Computed values

Within DFT-PBE, UFeSi2 (P21/m) (species: ice, start: crystal) (remark: the crystal is unstable) is found to have an energy liberated by reaction with solid H2O of 2.43 eV per molecule. triclinic Bi$_{2}$Br$_{9}$Rb$_{3}$ (P1, #1) was studied in DFT-HSE06, where its calculated electronic band gap equals 4.07 eV. Experimentally, Bi2Br9Rb3 (orthorhombic, Pnma) has a band gap of 2.62 eV. orthorhombic silver copper sulfide (AgCuS) (Cmcm, #63) was studied in DFT-r2SCAN, where its ρ equals 5.85 g/cc, its E$_{compound}$ − E$_{competing}$ phases equals 22 meV atom⁻¹ and its cohesion energy equals 3.41 eV per atom. Experiment gives AgCuS (Cmcm) a density of 6.26 g/cm³ (stromeyerite, from X-ray cell). Within PBE0, cubic cesium hexafluorobismuthate (CsBiF$_{6}$) (Fm-3m, #225) is found to have an atomic volume of 31.3 Å^3/atom. In the lab, CsBiF6 (R-3) shows a volume of 18.78 Å³/atom (diffraction). HfOsP (Pnma) was studied in DFT-r2SCAN, where its magnetic moment per atom equals 0.00 μ_B/atom. hexagonal CuLu$_{3}$S$_{7}$Si (P6$_{3}$, #173) was studied in DFT-PBEsol, where its atomic volume equals 18.5 Å^3/atom. Within r2SCAN0, trigonal lithium calcium phosphate (LiCaPO$_{4}$) (P31c, #159) is found to have a calculated minimum direct band gap of 8.12 eV, a ρ of 2.95 g/cc and an E$_{compound}$ − E$_{competing}$ phases of 5 meV atom⁻¹. orthorhombic BaGaPt$_{4}$ (Cmmm, #65) was studied in DFT-r2SCAN, where its calculated electronic band gap equals 0.00 eV.